Calculated properties

compound; symmetry; system; theory; cell volume per atom [Å^3/atom]; experimental value
ordered Mg₀.₄Hg₀.₂Zn₀.₄Te; I4̄m2; -; DFT-PBEsol; 31.4; -
AgSbAs; P2₁3; at 1 GPa; PET-OMat-S (machine-learned potential); 23.1; -
TaInO₄; Cmcm; -; DFT-PBEsol; 14.8; TaInO4 (P2/c): volume = 11.98 Å³/atom (diffraction)
PtSeS; P2/m; P2/m order with 58% unlike pairs; r2SCAN+D3(BJ); 20.5; -
urea phase I (CH₄N₂O); -; at 6 GPa; HSE06+D3; 7.4; CH4N2O (P-421m) at ambient pressure: volume = 9.11 Å³/atom (293 K, diffraction)
Ti₂TaHfO₈; C2/m; -; DFT-PBEsol; 11.3; -
cubic CdKF₃; -; -; PBEsol+D3(BJ); 16.5; CdKF3 (Pnma): volume = 16.13 Å³/atom (diffraction)
C₁₀H₂₄P₂O₄; C2/m; -; rVV10; 9.3; -
PdZr₃Si₃; C2/m; -; DFT-PBEsol; 16.9; -
Sn₂FeBa₃O₉; P3̄m1; -0.8% uniaxial strain along [11-20]; PET-OMat-S (machine-learned potential); 14.3; -
C₇H₆N₂; P2₁; at 1 GPa; HSE06+D3; 8.9; C7H6N2 (P21) at ambient pressure: volume = 9.55 Å³/atom (110 K, diffraction)
ordered NbWS₃.₅Te₀.₅; P3m1; -; rev-vdW-DF2; 19.3; -
CdCoFe₁₄; Cmmm; -1.2% biaxial strain in the (001) plane; DFT-r2SCAN; 12.0; -
SiGe; P-6m2; -1.5% biaxial strain in the (10-10) plane; GFN1-xTB (tight binding); 22.7; -
ordered PtS₀.₆Se₁.₂Te₀.₂; P3m1; -; r2SCAN+D3(BJ); 20.4; -
In₂MgSe₄; P4̄2m; -; B3LYP; 30.4; -
V₂NbSi; Ama2; -; DFT-PBEsol; 13.8; -
Cu5NiAl6; Cmmm; -; DFT-PBEsol; 12.7; -
Ru₂LaKO₆; P4/mmm; -; DFT-r2SCAN; 12.2; -
Zn₄BeSe₂Te₃; R3m; -; DFT-r2SCAN; 25.0; -
Pb2ScBiO6; R-3; -0.75% uniaxial strain along [0001]; DFT-HSE06; 14.0; -
Al₂Cu₃Ru₂Nb; P3m1; -; DFT-r2SCAN; 14.2; -
FeBaGeO₆; P312; -; DFT-r2SCAN; 13.7; -
Sc₅RbTe₄Se₄; Cm; +1.2% biaxial strain in the (001) plane; DFT-r2SCAN; 29.6; -